DFT results

Fe₂Co₂Pd₃ [R3m] | MACE-MPA-0 (machine-learned potential) | c44 59.12 GPa | Voigt-Reuss-Hill Poisson ratio ν_VRH 0.324 | longitudinal sound velocity v_l (polycrystalline) 4.896 km/s | polycrystalline transverse sound velocity 2.500 km/s | Debye temperature from elastic wave velocities 350.6 K
FePd₂Ni₅ [I4/mmm] | PET-OMat-S (machine-learned potential) | c44 112.0 GPa | Voigt-Reuss-Hill Poisson ratio ν_VRH 0.308 | longitudinal sound velocity v_l (polycrystalline) 5.486 km/s | polycrystalline transverse sound velocity 2.889 km/s | Debye temperature from elastic wave velocities 418.9 K
Pd4Cu5 [I4/mmm] | EAM (force field) | c44 64.07 GPa | Voigt-Reuss-Hill Poisson ratio ν_VRH 0.384 | longitudinal sound velocity v_l (polycrystalline) 4.339 km/s | polycrystalline transverse sound velocity 1.880 km/s | Debye temperature from elastic wave velocities 266.8 K
AlO [P41212], on the lattice of GaO | MACE-MPA-0+D3(BJ) (machine-learned potential) | c44 49.38 GPa | Voigt-Reuss-Hill Poisson ratio ν_VRH 0.296 | longitudinal sound velocity v_l (polycrystalline) 7.755 km/s | polycrystalline transverse sound velocity 4.176 km/s | Debye temperature from elastic wave velocities 550.5 K
Co₄AgRu₅ [P4/mmm] | PET-OMat-S (machine-learned potential) | c44 126.7 GPa | Voigt-Reuss-Hill Poisson ratio ν_VRH 0.301 | longitudinal sound velocity v_l (polycrystalline) 5.552 km/s | polycrystalline transverse sound velocity 2.961 km/s | Debye temperature from elastic wave velocities 419.9 K
Ba₂MnMoO₆ [Fm-3m] | PBEsol | c44 94.06 GPa | largest atomic spin magnetic moment 3.603 μ_B [expt.: ordered moment = 3.87 μB (for Mn, 1.5 K, neutron powder diffraction)]
HfPdPb [F-43m] | r2SCAN | c44 61.80 GPa | Voigt-Reuss-Hill Poisson ratio ν_VRH 0.311 | longitudinal sound velocity v_l (polycrystalline) 3.965 km/s | polycrystalline transverse sound velocity 2.076 km/s | Debye temperature from elastic wave velocities 247.0 K
Sc₄PtNi₂Al [R-3m] | MACE-MPA-0 (machine-learned potential) | c44 34.71 GPa | Voigt-Reuss-Hill Poisson ratio ν_VRH 0.320 | longitudinal sound velocity v_l (polycrystalline) 4.958 km/s | polycrystalline transverse sound velocity 2.553 km/s | Debye temperature from elastic wave velocities 328.4 K